{"formula": "Ge2 Mg5 Te2", "sg": "Cmce", "xc": "r²SCAN", "cell volume per atom [Å³/atom]": 22.2}
{"formula": "Au2 B4 Ta1 Ti2", "sg": "P-3m1", "xc": "r²SCAN", "cell volume per atom [Å³/atom]": 11.8}
{"formula": "Cu3Al3Si5P8Se4", "sg": "I-4", "xc": "HSE", "cell volume per atom [Å³/atom]": 19.8}
{"formula": "Be1 Mg1 Na1 Sc1 Se5 Zn1", "sg": "Pm", "xc": "r²SCAN", "cell volume per atom [Å³/atom]": 21.6}
{"formula": "B2 Ca1 Na2 Pd6 Rb1", "sg": "P6/mmm", "xc": "r²SCAN", "cell volume per atom [Å³/atom]": 18.4}
{"formula": "Hf1 O8 Ti3", "sg": "P2/c", "xc": "HSE", "cell volume per atom [Å³/atom]": 10.7}
{"formula": "Al1 La1 S3", "sg": "Pna2_1", "xc": "r2SCAN+rVV10", "cell volume per atom [Å³/atom]": 23.0}
{"formula": "F1 Na3 Se1", "sg": "Pm-3m", "xc": "HSE", "cell volume per atom [Å³/atom]": 18.2}
{"formula": "La2SbN", "sg": "P21/m", "xc": "r²SCAN", "cell volume per atom [Å³/atom]": 27.2}
{"formula": "Ag6 Cs2 Cu44 K1", "sg": "P-3m1", "xc": "GGA-PBEsol", "cell volume per atom [Å³/atom]": 16.3}
{"formula": "Pt1 Si1 Zr1", "sg": "F-43m", "measured": "Pt1 Si1 Zr1 (Pnma): volume 16.17 Å³/atom (295 K, diffraction)", "xc": "r²SCAN", "cell volume per atom [Å³/atom]": 19.0}
{"formula": "Co1 Pt1 Rh1", "sg": "P3m1", "xc": "r²SCAN", "cell volume per atom [Å³/atom]": 13.6}
{"formula": "Ag2 Ge1 Hg1 S4", "sg": "Pc", "xc": "r2SCANh", "cell volume per atom [Å³/atom]": 23.1}
{"formula": "In4TeSe5", "sg": "P2", "xc": "r2SCAN+rVV10", "cell volume per atom [Å³/atom]": 26.9}
{"formula": "Li3 Nb2 O6 V1", "sg": "Cmcm", "xc": "r²SCAN", "cell volume per atom [Å³/atom]": 9.1}
{"formula": "I1 Li1 Mg26 Se26", "sg": "F-43m", "xc": "GGA-PBEsol", "cell volume per atom [Å³/atom]": 26.4}
{"formula": "Co4 Fe1 Mn3", "sg": "P4/mmm", "xc": "r²SCAN", "cell volume per atom [Å³/atom]": 11.5}
{"formula": "F1 O1 Sc1", "sg": "P4_2/m", "measured": "F1 O1 Sc1 (P21/c): volume 11.46 Å³/atom (diffraction)", "xc": "r2SCAN+rVV10", "cell volume per atom [Å³/atom]": 12.3}
{"formula": "Al1 Mn10 N20 Si9", "sg": "P1", "xc": "r²SCAN", "cell volume per atom [Å³/atom]": 10.6}
{"formula": "Ba1 O3 Ta1", "sg": "P6_3/mmc", "xc": "r²SCAN", "cell volume per atom [Å³/atom]": 14.1}
{"formula": "Mo2 O9 Zn3", "sg": "P2_1/m", "measured": "volume 14.68 Å³/atom (diffraction)", "xc": "HSE", "cell volume per atom [Å³/atom]": 15.0}
{"formula": "F16 Mo1 O2 Sn3 Te3", "sg": "C2", "xc": "r2SCAN+rVV10", "cell volume per atom [Å³/atom]": 15.8}
{"formula": "monoclinic InSe", "sg": "C2/m", "xc": "r2SCAN+rVV10", "cell volume per atom [Å³/atom]": 26.6}
{"formula": "Cl1 F23 Mo3 S1", "sg": "P1", "xc": "optB86b-vdW", "cell volume per atom [Å³/atom]": 15.1}